Calculated properties

Al5As2Sb3 (I-4m2) / DFT-HSE06 / calculated lowest direct bandgap: 1.504 eV
Cd4SeTe3 (R3m), +2% biaxial strain in the (10-10) plane / DFT-PBEsol / out-of-plane strain normal to (10-10): -2.033 %
AlGa2As3 (I-4m2) / DFT-r2SCAN / calculated lowest direct bandgap: 1.371 eV
Al2LuLaO6 (I-42m) / DFT-PBE / hole effective mass mh* harmonically averaged over directions: 1.039 m0
Ge3Si (P-6m2), +3% uniaxial strain along [0001], other dimensions held / DFT (LDA) (remark: without LO-TO splitting) / highest Γ-point phonon frequency: 384 cm⁻¹
SnSiO4 (Cmmm) / PW91 / volume per atom: 10.2 Å³ per atom
NiPdCoFe (Pmmm) / DFT (LDA) / density of states within about 0.2 eV of the Fermi energy: 0.795 states/eV per atom / average Fermi velocity: 3.393 10⁵ m/s / degree of spin polarisation around EF: -56.84 % / maximum local spin moment: 2.793 μB
GaIn4P5 (Imm2), -3.6% uniaxial strain along [001] / LAK / calculated lowest direct bandgap: 1.638 eV; vs measured: unstrained Ga0.2In0.8P (alloy, F-43m): band gap 1.54 eV (single crystal, 300 K, direct, absorption)
CoMgO2 (R-3m), at 2 GPa / DFT-PBEsol / electronic density of states at the Fermi level N(EF): 0.662 states/eV per atom / average Fermi velocity: 1.463 10⁵ m/s / degree of spin polarisation around EF: -100 % / maximum local spin moment: 2.498 μB
Fe (iron) (I4/mmm), -2% biaxial strain in the (100) plane / MEAM (force field) / volume per atom: 11.4 Å³ per atom; vs measured: unstrained Fe (Im-3m): volume 11.73 Å³/atom (diffraction)
ZnO (zinc oxide) (P4_2/mmc) / DFT-PBE / volume per atom: 12.4 Å³ per atom; vs measured: ZnO (P63mc): volume 11.90 Å³/atom (298 K, diffraction)
SnCr3O8 (C2/m), +0.75% biaxial strain in the (001) plane / DFT (LDA) / density of states within about 0.4 eV of the Fermi energy: 0.346 states/eV per atom / maximum local spin moment: 1.969 μB / strain energy: 0.873 meV per atom / mean in-plane stress σ∥ (positive = tensile): 2.182 GPa
Al8Co4Sc (I4/mmm), +1.6% biaxial strain in the (110) plane, other dimensions held / DFT (LDA) / density of states within about 0.4 eV of the Fermi energy: 0.669 states/eV per atom
PbCl2, sheet / PET-OMAD-S (machine-learned potential) / average in-plane Young's modulus Y2D: 14.02 N/m
Cd2SSe (P4/mmm) / r2SCAN+D3(BJ) (remark: doubtful: the gap is so narrow that the bands may be crossed or inverted) / calculated lowest direct bandgap: 1.150 eV
CdK2Se2O6 (R-3m), +1% biaxial strain in the (0001) plane, other dimensions held / DFT-PBE / lowest Γ-point phonon frequency excluding acoustic modes (imaginary reported as negative): -41.24 cm⁻¹ / average high-frequency dielectric constant: 3.135 / directionally averaged long-wavelength refractive index: 1.771 / double refraction (ne − no): -0.222